compound  space group  case  functional  result  experiment
w-InN  -  -  SevenNet-0 (machine-learned potential)  volume 16.1 Å³ per atom  volume = 15.39 Å³/atom (diffraction)
CuAl2  Cmmm  (010) surface, 11.6 Å film  revPBE+D3(BJ)  calculated band gap 0.00 eV  bulk CuAl2 (CuAl2 type, I4/mcm): band gap = 0 eV (a metal, no gap)